Simulation summary

ThNi5 [P6/mmm], compare: unasked
functional: PBE
volume in PBE: 14.11 Å³ per atom
formation energy in PBE: -0.409 eV per atom
largest moment on an atom in PBE: 0.28 μB
observed: volume 14.02 Å³/atom (diffraction), formation enthalpy -209 kJ/mol (give or take 0.02, by direct synthesis calorimetry)

CsMn2AsPo [I4mm]
functional: r²SCAN+rVV10
largest atomic moment: 4.09 μB
magnetisation: 0.00 T
lead of parallel spins over the best other order: -335 meV per magnetic atom

cesium potassium sulfide Cs5KS2 [I4/mcm]
functional: PBE
density: 2.45 g/cm³
energy above competing phases: 53 meV/atom
cohesive energy: 2.05 eV/atom
states at Fermi level: 0.09 per eV per atom

K2SrP4O12 [I-4]
functional: PBEsol, quasi-harmonic to first order
mean linear thermal expansion at 300 K by PBEsol: 26.1 10⁻⁶/K
mean Grüneisen parameter at 300 K by PBEsol: 1.02
thermal pressure coefficient at 300 K by PBEsol: 1.91 MPa/K

manganese vanadium oxide MnV4O5 [C2/m]
functional: r2SCAN
density: 5.67 g/cm³
energy above competing phases: 87 meV/atom
cohesive energy: 5.77 eV/atom

zinc chromium molybdenum sulfide ZnCrMoS4 [Imm2]
functional: r2SCAN
calculated least direct gap: 1.07 eV

K3Ba(C2)(CN)3 [Amm2]
functional: r2SCAN
net moment: 0.00 μB per atom

lithium nickel cobalt oxide LiNiCo3O8 [R-3m]
functional: r2SCAN
remark: the magnetic order is undecided
net moment: 0.00 μB per atom

barium titanium sulfide BaTiS3 [P6_3mc]
functional: HSEsol
net moment: 0.00 μB per atom

ZrSn(BO3)2 [R-3]
functional: the RPA on the volume (on PBEsol's orbitals)
volume by the RPA: 12.12 Å³ per atom

magnesium zinc sulfide MgZnS2 [Pna2_1]
functional: HSE06
calculated least direct gap: 3.96 eV
density: 2.99 g/cm³
energy above competing phases: 14 meV/atom

Ba4Pb3O10 [I4/mmm]
functional: r2SCAN
net moment: 0.00 μB per atom

lithium tin sulfide Li4SnS4 [I4_1]
functional: r2SCAN
density: 2.48 g/cm³
energy above competing phases: 73 meV/atom
cohesive energy: 3.51 eV/atom
observed: Li4SnS4 (orthorhombic, Pnma): density 2.552 g/cm³ (X-ray density)

potassium cobalt tin oxide KCoSnO4 [P2/m]
functional: r²SCAN+U
net moment: 0.00 μB per atom

matlockite (PbClF) [P4/nmm]
functional: r2SCAN
density: 7.07 g/cm³
observed: density 7.05 g/cm³ (tetragonal, 298 K)

MoTcO4Cl2 [P21/m]
functional: r²SCAN+rVV10
energy of formation: -1.66 eV per atom

Cs2(N3)Br [P4/mmm]
functional: r²SCAN+rVV10
calculated band gap: 4.27 eV

K3Ca2Y3Se8 [Pm], gap: HSE06, wavelength: 589, thickness: 500
functional: r²SCAN+rVV10 with independent particles and HSE06's gap
electronic permittivity by independent particles: 5.15

Ba(OH)F·H2O [Pm]
functional: r²SCAN+rVV10
density: 4.56 g/cm³
cohesive energy: 4.30 eV/atom

YOBr [P4/nmm]
functional: HSE06
calculated band gap: 5.70 eV

Re3S4Br [P-1]
functional: r²SCAN+rVV10
density: 7.40 g/cm³
energy above competing phases: 9 meV/atom
cohesive energy: 5.36 eV/atom

intermetallic TiCo2Ni [P4/mmm], double counting: fixed, kelvin: 600
functional: PBEsol+DMFT at 600 K with a fixed double counting, paramagnetic
paramagnet's gap by DMFT: 0.0 eV
mass enhancement by DMFT: 1.7
electronic heat capacity coefficient γ by DMFT, per formula unit: 25.7 mJ/(mol K²)
paramagnet's largest lasting local moment along one axis by DMFT: 0.5 μB
largest instantaneous local moment along one axis by DMFT: 1.61 μB

scandium hafnium vanadium fluoride ScHf2V2F15 [R3c]
functional: r²SCAN+U
shear modulus: 18.6 GPa
Young's modulus: 32 GPa

potassium nickel iron oxide K4Ni3FeO8 [P2]
functional: r²SCAN+U
remark: the magnetic order is undecided
largest atomic moment: 3.61 μB
magnetisation: 0.10 T
lead of parallel spins over the best other order: -90 meV per magnetic atom